Calculations on HfNiGa (P-6m2) with DFT (PBE) yield a shear elastic modulus of 59 GPa and a Young's modulus of 155 GPa. With DFT (r2SCAN), we obtain for La₂Ir₅B₄ (Fmmm) a shear elastic modulus of 120 GPa and a Young's modulus of 303 GPa. With DFT (r2SCAN), we obtain for Pb3SnTe4 (P4/mmm) a shear elastic modulus of 27.2 GPa and a Young's modulus of 67 GPa. Calculations on delta′-NbN (P63/mmc) with DFT (r2SCAN) yield a shear elastic modulus of 213 GPa and a Young's modulus of 527 GPa. As measured, NbN (hexagonal epsilon, P63/mmc) has a shear modulus of 201 GPa (ceramic, 300 K, ultrasonic measurements). As measured, NbN (hexagonal) has a Young's modulus of 480 GPa. With r2SCAN+rVV10, we obtain for CsAg3Te2 (P-1) (no spin) a shear elastic modulus of 12.2 GPa and a Young's modulus of 32.3 GPa. With DFT (r2SCAN), we obtain for CaAu₃Ge (P4/nmm) a shear elastic modulus of 20 GPa and a Young's modulus of 56 GPa. Calculations on LaCeTeF₄ (P6₃mc) with r2SCAN+U yield a shear elastic modulus of 41 GPa and a Young's modulus of 108 GPa. Calculations on Zr3Pd (I-42m) with DFT (r2SCAN) yield a shear elastic modulus of 27 GPa and a Young's modulus of 76 GPa. With r2SCAN+rVV10, we obtain for Tl₂BaGeTe₄ (I4̄2m) a shear elastic modulus of 5 GPa and a Young's modulus of 14 GPa. With DFT (r2SCAN), we obtain for orthorhombic MoRuP a shear elastic modulus of 124 GPa and a Young's modulus of 324 GPa. With DFT (PBE), we obtain for YCuAl (P6̄2m) a shear elastic modulus of 41 GPa and a Young's modulus of 106 GPa. With DFT (PBE), we obtain for VFe₂B (Fm3̄m) a shear elastic modulus of 126 GPa and a Young's modulus of 329 GPa.